Computed values

Formula & Space group & System & experiment & Method & Calculated direct band gap [eV] \\
\hline
calcite-type GaBO3 & - & under biaxial strain of +2.4% in the (0001) plane & - & HSE06@PBE & 5.542 \\
tetragonal ordered Hf0.75Ti0.25O2 & No. 115 & - & - & GW (G₀W₀@PBE) & 4.037 \\
tetragonal ZnSnO2 & No. 99 & - & - & PBE0 & 3.405 \\
zinc-blende GaN & - & +1.5% [111] uniaxial strain & unstrained GaN (zincblende, F-43m): band gap = 3.3 eV (0 K) & GW (G₀W₀@LDA) & 2.632 \\
2H-CrSe2 & - & - & CrSe2 (1H (trigonal prismatic) monolayer, P63/mmc): band gap = 0.75 eV (monolayer, film, nanostructure, scanning tunneling spectroscopy) & LDA (VWN) & 0.732 \\
monoclinic ordered Li0.25Na1.75O & No. 12 & - & - & PBE+D4 & 1.351 \\
vacancy-ordered double perovskite Cs2GeCl6 & - & lattice fixed to that of Cs2SnCl6 & - & r2SCAN+rVV10 & 2.678 \\
orthorhombic Zr2SrBaO6 & No. 44 & (010)-plane biaxial strain: -3%, cell clamped out of plane & - & HSE06@PBE & 5.681 \\